How well do first-principles methods describe CsCd4As3 (P4/mmm)?

### Volume
| source | value | notes |
|---|---|---|
| expt. | 27.29 Å³/atom | 200 K, diffraction |
| MS0 | 28.02 Å³/atom | calculated |
| SCAN+rVV10 | 27.28 Å³/atom | calculated |
| LDA | 25.72 Å³/atom | calculated |
| r2SCAN | 28.1 Å³/atom | calculated |
| revPBE | 29.12 Å³/atom | calculated |
| HSE06 | 28.43 Å³/atom | calculated |
| PET-MAD-S 1.6 (machine-learned potential) | 28.04 Å³/atom | calculated |
| PBE | 28.96 Å³/atom | calculated |
| r2SCAN+rVV10 | 27.28 Å³/atom | calculated |
| PET-OMAD-S (machine-learned potential) | 26.79 Å³/atom | calculated |
| PBEsol | 26.66 Å³/atom | calculated |

### Lattice constant c
| source | value | notes |
|---|---|---|
| expt. | 10.787 Å | 200 K, diffraction |
| LDA | 10.52 Å | calculated |
| r2SCAN | 10.93 Å | calculated |
| PBE | 11.04 Å | calculated |

### Lattice constant a
| source | value | notes |
|---|---|---|
| expt. | 4.499 Å | 200 K, diffraction |
| LDA | 4.424 Å | calculated |
| PBE | 4.582 Å | calculated |
| r2SCAN | 4.536 Å | calculated |